DFT-r2SCAN predicts that La<sub>3</sub>Pd<sub>7</sub>Ge<sub>4</sub> (C2/m) has a volume of 19.2 Å³ per atom.
As measured, KGaO2 (Pbca) has a volume of 15.07 Å³/atom (diffraction). DFT-r2SCAN predicts that KGaO2 (Pbca) has a volume of 15.0 Å³ per atom.
r2SCAN+rVV10 predicts that KLi2VS4 (Ama2) has a volume of 24.0 Å³ per atom.
r2SCAN+rVV10 predicts that Sr<sub>2</sub>HgSbP (Cmc2<sub>1</sub>) has a volume of 29.6 Å³ per atom.
DFT-r2SCAN predicts that CoRh3 (P-6m2) has a volume of 13.2 Å³ per atom.
DFT-r2SCAN gives CaMn6GaGe5 (P-6m2) a volume of 15.7 Å³ per atom.
r2SCAN+U+rVV10 gives Cs2WBr2F4 (I4/mmm) a volume of 24.7 Å³ per atom.
DFT-r2SCAN predicts that Rb<sub>2</sub>Ta<sub>3</sub>S<sub>6</sub> (Cmc2<sub>1</sub>) has a volume of 22.4 Å³ per atom.
DFT-r2SCAN gives VFe<sub>4</sub>Rh (F-43m) a volume of 12.7 Å³ per atom.
DFT-r2SCAN predicts that MnCu<sub>12</sub>Ga<sub>3</sub> (P4/mmm) has a volume of 12.2 Å³ per atom.
DFT-r2SCAN gives Hf2TiInB (P4/mmm) a volume of 18.3 Å³ per atom.
r2SCAN+rVV10 predicts that BaMnSe<sub>2</sub> (P2<sub>1</sub>/c) has a volume of 28.9 Å³ per atom.
r2SCAN+rVV10 gives K<sub>8</sub>SrPo<sub>6</sub> (I-42m) a volume of 40.2 Å³ per atom.
DFT-r2SCAN predicts that Rh<sub>2</sub>ZrSb (P6<sub>3</sub>/mmc) has a volume of 17.9 Å³ per atom.
DFT-r2SCAN gives NdRu4P12 (Im-3) a volume of 15.5 Å³ per atom.
r2SCAN+U predicts that Rb2Fe4O7 (P-31m) has a volume of 12.8 Å³ per atom.